DFT results

At the MACE-MPA-0 (machine-learned potential) level, pyrochlore La2Ti2O7 (Fd-3m) (-1% biaxial strain in the (001) plane) shows an atomic volume of 12.9 A^3/atom. As measured, unstrained La2Ti2O7 (P21) has a volume of 12.65 Å³/atom (diffraction). At the PBEsol level, orthorhombic ordered Sn0.25Si0.25Ge0.5 (Pmm2, No. 25) shows a bulk modulus of 63 GPa. According to r²SCAN, trigonal HfZrTiN3 (P3m1, No. 156) has a density of states within about 0.2 eV of the Fermi energy of 0.342 states/eV per atom. At the PET-MAD-S 1.6 (machine-learned potential) level, monoclinic LiAg5Sn2 (Pm, No. 6) (remark: without LO-TO splitting) shows a maximum zone-center phonon frequency (no LO-TO splitting) of 304 cm⁻¹. At the AM05 level, B2 AuZn (+3% shear strain between [001] and [110]) shows a density of states within about 0.2 eV of the Fermi energy of 0.242 states/eV per atom and a Fermi-surface average of v_F of 14.98 10⁵ m/s. At the r²SCAN+rVV10 level, a 2D slab of VSeTe (+2% uniaxial strain along a shortest lattice vector) shows an electron affinity (EA) of 5.12 eV. According to rigid-ion Morse (force field), orthorhombic MgZnSnO4 (Imma, No. 74) (+1% biaxial strain in the (001) plane) has an atomic volume of 11.5 A^3/atom. At the GFN1-xTB (tight binding) level, rhombohedral ordered Ga1.5Al0.5O3 (R3, No. 146) (+3% biaxial strain in the (0001) plane) shows an atomic volume of 10.7 A^3/atom. At the LAK level, Pb3HfTi2O9 (Cmmm) (remark: doubtful: it includes the strain energy of another functional's geometry) shows a formation energy per atom of -2.73 eV per atom. At the LDA level, tetragonal ordered Cs0.5Li0.5PbCl3 (P4/mmm, No. 123) (at 3 GPa) shows a calculated E_g (direct) of 2.320 eV. According to r²SCAN, orthorhombic TaSiCSn (Pmm2, No. 25) (at 10 GPa) has a density of states within about 0.2 eV of the Fermi energy of 0.452 states/eV per atom and a Fermi-surface average of v_F of 4.497 10⁵ m/s. According to PBE, monoclinic Ba2Bi2O2Se3 (C2/m, No. 12) (+0.75% uniaxial strain along [010]) has an electron effective mass m* of 0.34 m_e. According to PBEsol, Cd5HgS6 (P-3m1) has a formation energy per atom of -0.45 eV per atom. At the LDA level, tetragonal ordered Hf0.25Zr0.75Se2 (P-4m2, No. 115) (at 1.5 GPa) shows an atomic volume of 22.3 A^3/atom. According to LDA, tetragonal Ca2TiCrO6 (P4/mmm, No. 123) has a calculated bandgap of 0.00 eV. According to PET-MAD-S 1.6 (machine-learned potential), Ga2Al2NP3 (Pm) has an atomic volume of 17.5 A^3/atom.